First-principles data

When GaNi4SbZr2 (space group P-3m1) (ε_[1-100] = -2%, uniaxial) is calculated with DFT-r2SCAN, the a-axis lattice constant is 4.079 Å, the lattice constant c is 8.228 Å, the theoretical density is 8.411 g cm⁻³, the average distance from each atom to its closest neighbor is 2.512 Å, the min. Sb–1NN distance is 2.503 Å and the longest Sb bond length in the first coordination shell is 2.518 Å. When rock-salt SrO (space group Fm-3m) (+2% biaxial strain in the (110) plane) is calculated with rigid-ion Morse (force field), the atomic volume is 17 Å3/atom. Experimentally, unstrained SrO (Fm-3m) has a volume of 17.19 Å³/atom (298 K, diffraction). We ran DFT-r2SCAN on FeSi-type CrGe (parallel spin alignment) (remark: doubtful) and found that its atomic volume is 14 Å3/atom. We ran DFT (LDA) on Ag2B2SSe3 (space group C2) (C2 order with 50% unlike pairs) and found that its calculated band-gap energy is 1.7 eV. We ran r²SCAN+rVV10+SOC on C6H6INO (space group P2_1) (at 0.5 gigapascals) (remark: doubtful) and found that its effective mass of electrons is 4.16 m_e. We ran DFT-PBEsol on F5Na (space group I4_1/amd) (at 20 gigapascals) and found that its atomic volume is 10 Å3/atom. When Al2Cl2SSe (space group Pm) (ε_[010] = -1.2%, uniaxial) is calculated with HSE06+D3, the calculated Eg^dir is 4.742 eV, the median optical transition energy is 8.890 eV, the energy relative to the unstrained structure is 0.861 meV per atom and the applied uniaxial stress (σ > 0 for tension) is -0.913 GPa. When MnCu3Al2 (space group Cmmm) (at 8 GPa) is calculated with DFT-PBEsol, the atomic volume is 12 Å3/atom. When Ga3AlP2As2 (space group Fmm2) (+1% biaxial strain in the (100) plane) is calculated with DFT-HSE06, the a-axis lattice constant is 7.832 Å, the unit-cell edge length b is 7.951 Å, the lattice constant c is 11.25 Å, the theoretical density is 4.247 g cm⁻³, the average distance from each atom to its closest neighbor is 2.406 Å and the min. P–1NN distance is 2.391 Å. When V15Mn (space group Cmmm) is calculated with DFT-r2SCAN, the calculated band-gap energy is 0.0 eV. We ran DFT-r2SCAN on CoCuTi4 (space group P4/mmm) (+1% (110) biaxial strain, out-of-plane dimension fixed) and found that its mean density of states in a window of roughly ±0.2 eV centred on EF is 0.622 states/eV per atom, its degree of spin polarisation around EF is 4.03 %, its maximum site-projected spin moment is 1.207 μB, its energy relative to the unstrained structure is 2.455 meV per atom and its mean in-plane normal stress in the tension-positive convention is 2.915 GPa. When Ba2AlNbO6 (space group Fm-3m) (-1% biaxial strain in the (111) plane) is calculated with mBEEF (remark: doubtful: the result may have an error that comes from the set-up or the analysis), the effective mass of electrons is 1.09 m_e.